Crystal	Symmetry	System	Functional	Remark	Result	experimental value
alpha-NaOH	-	-1.5% uniaxial strain parallel to [010]	PBE	doubtful	cell parameter along the b axis 11.30 Å	NaOH (Cmcm): b = 11.378 Å (294 K, X-ray diffraction, on the paper's own axes)
Cs3ZnBr5	I4/mcm, tetragonal	-	LDA	doubtful	hole conductivity effective mass (directional harmonic mean) 2.027 m_0	-
TiMn2	P63/mmc	+2% biaxial strain in the (0001) plane, other dimensions held	SevenNet-0 (machine-learned potential)	-	strain energy 12.83 meV per atom; average in-plane stress (tensile positive) 7.756 GPa	-
Sc2Ta2GaAs	F222, orthorhombic	-	LDA	doubtful	average DOS within approximately ±0.2 eV of the Fermi level 0.416 states/eV per atom	-
Pt5RuGe2Si	Pm, monoclinic	(100) biaxial strain, ε = -1%	r2SCAN	-	average DOS within approximately ±0.2 eV of the Fermi level 0.521 states/eV per atom	-
ordered PbS0.25Se0.75	P4/mmm, tetragonal	-	LDA	-	atomic volume 27 Å3/atom	-
LaScBr4Cl2	Pm, monoclinic	+0.75% uniaxial strain parallel to [001]	LDA	-	calculated minimum direct band gap 2.245 eV	-
CuBiSCl2	Cmcm, orthorhombic	-3% uniaxial strain parallel to [010]	PBE	without LO-TO splitting	highest phonon wavenumber at q = 0 (without LO–TO splitting) 310 cm⁻¹	-
Ta2Ag	I4/mcm	on the lattice of Ta2Ni	PBEsol	-	average DOS within approximately ±0.2 eV of the Fermi level 0.619 states/eV per atom	-
InAlSe3	R32	-	r2SCAN	-	calculated band gap 0.5 eV	-
HfSnP2Cl2	Pm, monoclinic	-	PBEsol	doubtful: it includes the strain energy of another functional's geometry	E_f -0.8 eV atom⁻¹	-
SrZn2N2	P2/m, monoclinic	-0.8% uniaxial strain parallel to [100]	rev-vdW-DF2	-	calculated band gap 0.0 eV	unstrained SrZn2N2 (P-3m1): band gap = 1.6 eV (powder)
ReO3-type WO3	-	-	PBE	-	cell length a 3.827 Å; theoretical density 6.866 g/cm³; mean nearest-neighbor separation 1.914 Å	a = 3.772 Å (powder); WO3 (P21/c): density = 7.16 g/cm³
AgTlI2	P4/mmm	-	PBE	-	calculated minimum direct band gap 1.459 eV	-
InGa2P3	Cmc21, orthorhombic	-	PBE	-	calculated band gap 1.0 eV	-
Ag3CuI4	P-43m, cubic	(110) biaxial strain, ε = +2.4%	GFN1-xTB (tight binding)	-	atomic volume 35 Å3/atom	-
Sr2OCl2	Cmmm, orthorhombic	-	LDA (VWN)	doubtful	hole conductivity effective mass (directional harmonic mean) 1.982 m_0	-
FePt2Ni9	Cmmm, orthorhombic	(001)-plane biaxial strain: +4.5%, cell clamped out of plane	SevenNet-0 (machine-learned potential)	-	strain energy 58.05 meV per atom; average in-plane stress (tensile positive) 15.63 GPa	-
ordered Hf0.5Ti0.5Cl3	P312, trigonal	under 3 GPa pressure	r2SCAN	-	average DOS within approximately ±0.2 eV of the Fermi level 0.688 states/eV per atom; spin polarization near EF 100 %; largest local spin magnetic moment μ_spin 1.334 μ_B	-
La2CrFeO6	P21/c, monoclinic	-	PBE+U	-	E_f -3.0 eV atom⁻¹	-
ordered Cd0.5Zn0.5WO4	P2, monoclinic	(100) biaxial strain, ε = -0.8%	PBE	-	strain energy 0.968 meV per atom; average in-plane stress (tensile positive) -1.476 GPa	-
Pb5Ge11	P3m1, trigonal	(0001)-plane biaxial strain: +3%, cell clamped out of plane	r2SCAN	doubtful: the k-mesh, or the interpolation on it, may be too coarse	average DOS within approximately ±0.4 eV of the Fermi level 0.162 states/eV per atom	-
ordered MgBr1.5I0.5	P3m1, trigonal	+1.5% uniaxial strain parallel to [11-20]	LDA	-	calculated band gap 2.7 eV	-
TiNbO4	I-4m2	-1.6% uniaxial strain along [110]	PBEsol	-	atomic volume 12 Å3/atom	-